First-principles data

[HSE06] InGa6P7 (Imm2), +2.4% biaxial strain in the (001) plane, other dimensions held: theoretical band gap = 2.09 eV
[LDA] Zn2ZrN2 (P-3m1): formation energy per atom = -0.98 eV/atom
[PET-OMat-S (machine-learned potential)] SnGe6Si (P3m1): formation energy per atom = 0.05 eV/atom
[r²SCAN] ZrNiGe (P-62m): density of states within about 0.2 eV of the Fermi energy = 0.492 states/eV per atom
[r²SCAN] KRbAsOF5 (Imm2): average nearest-neighbor distance around K (CN = 12) = 2.997 Å
[PBEsol] LuLi5F8 (I-4m2): Hill shear modulus = 37.20 GPa, modulus of elasticity (Hill average) = 96.29 GPa, C11 = 133.4 GPa, C12 = 44.85 GPa, C13 = 48.71 GPa, C33 = 152.2 GPa
[PBEsol] LiRbS (P42/mmc): volume per atom = 29.3 Å³/atom; vs observed: LiRbS (P4/nmm): volume = 23.67 Å³/atom (diffraction)
[PET-OMAD-S (machine-learned potential)] ZrS2 (C2/m): mean κ_lat (T = 300 K) = 2.866 W/(m·K), lattice thermal conductivity (κxx + κyy + κzz)/3 at room temperature with one isotope per element = 2.881 W/(m·K); vs observed: ZrS2 (P-3m1): thermal conductivity = 2.22 W/(m K)
[PBEsol] orthorhombic Ni2SnZr2 (Cmmm): density of states within about 0.2 eV of the Fermi energy = 0.632 states/eV per atom, Hill shear modulus = 60.83 GPa, modulus of elasticity (Hill average) = 158.2 GPa, Voigt-Reuss-Hill Poisson ratio ν_VRH = 0.301, polycrystalline longitudinal elastic wave velocity vl = 5.131 km/s, transverse elastic wave velocity in the polycrystal = 2.739 km/s
[LDA] trigonal ordered Al0.5Ga0.5SiO3 (P31m): hole effective mass (harmonic mean over directions) = 0.695 m0
[MACE-MPA-0 (machine-learned potential)] Pt4AgTi3Cu2 (Pmmm) (remark: doubtful: the cell and its end members may not have kept one structure): ΔH_mix relative to Pt4AgCu5 (Pmmm) and Pt4AgTi5 (Pmmm) = -92.43 meV/atom
[rev-vdW-DF2] tetragonal Au3Mg2Sc2Zn (P-4m2): density of states within about 0.2 eV of the Fermi energy = 0.532 states/eV per atom
[r²SCAN] Pt5In (P-62m): density of states within about 0.2 eV of the Fermi energy = 1.027 states/eV per atom
[r²SCAN+D3(BJ)] tetragonal ordered AlP0.2As0.8 (I-4m2): volume per atom = 22.1 Å³/atom
[vdW-DF3-opt2] rhombohedral Ag5Sn (R32): volume per atom = 18.0 Å³/atom
[LDA] AgNa2YCl6 (R3): volume per atom = 23.5 Å³/atom